Calculated properties

When Co (Fm-3m) is measured, the C44 is 92 GPa (298 K) and the Debye temperature is 410 K (cubic). When Co (P63/mmc) is measured, the transverse speed of sound is 3000 m/s. When Co (cubic close-packed (fcc), nanocrystalline, Fm-3m) is measured, the ordered moment is 1.8 μB (film, 21.6 nm, for Co, 300 K, SQUID magnetometry). We ran PBEsol on beta-Co and found that its elastic constant C44 is 167.8 GPa, its largest spin moment on one atom is 1.585 μB, its transverse speed of sound in a polycrystal is 3.537 km/s and its elastic Debye temperature is 539.1 K.
When trigonal Cd2PCl (space group #156) is calculated with PET-OMat-S (machine-learned potential), the elastic constant C44 is 5.64 GPa, the Poisson's ratio (Hill average) is 0.321, the longitudinal speed of sound in a polycrystal is 3.046 km/s, the transverse speed of sound in a polycrystal is 1.565 km/s and the elastic Debye temperature is 168.9 K.
When Cs4TlNbBr12 (space group R-3m) is calculated with SevenNet-l3i5 (machine-learned potential), the elastic constant C44 is 3.01 GPa, the Poisson's ratio (Hill average) is 0.308, the longitudinal speed of sound in a polycrystal is 1.692 km/s, the transverse speed of sound in a polycrystal is 0.891 km/s and the elastic Debye temperature is 85.88 K.
We ran PBEsol on LaBi (space group Fm-3m) and found that its elastic constant C44 is 16.14 GPa.
We ran PET-MAD-S 1.6 (machine-learned potential) on HgZnS2 (space group P63mc) (on the lattice of HgZnSe2) and found that its elastic constant C44 is 19.91 GPa, its Poisson's ratio (Hill average) is 0.231, its longitudinal speed of sound in a polycrystal is 3.353 km/s, its transverse speed of sound in a polycrystal is 1.984 km/s and its elastic Debye temperature is 220.6 K.
As measured, ZrN (Fm-3m) has a C44 of 138 GPa (295 K, neutron scattering), a Poisson's ratio of 0.25 and a Debye temperature of 515 K (calorimetric, heat capacity). We ran PBEsol on B1 ZrN and found that its elastic constant C44 is 120.4 GPa, its Poisson's ratio (Hill average) is 0.255, its longitudinal speed of sound in a polycrystal is 8.061 km/s, its transverse speed of sound in a polycrystal is 4.620 km/s and its elastic Debye temperature is 671.0 K.
We ran PET-MAD-S 1.6+D3(BJ) (machine-learned potential) on trigonal SnSSe (space group #156) (at the lattice parameters of GeSSe) and found that its elastic constant C44 is 13.55 GPa.
When tetragonal MgPbS2 (space group #123) is calculated with PBEsol, the elastic constant C44 is 25.45 GPa, the Poisson's ratio (Hill average) is 0.258, the longitudinal speed of sound in a polycrystal is 4.553 km/s, the transverse speed of sound in a polycrystal is 2.599 km/s and the elastic Debye temperature is 306.1 K.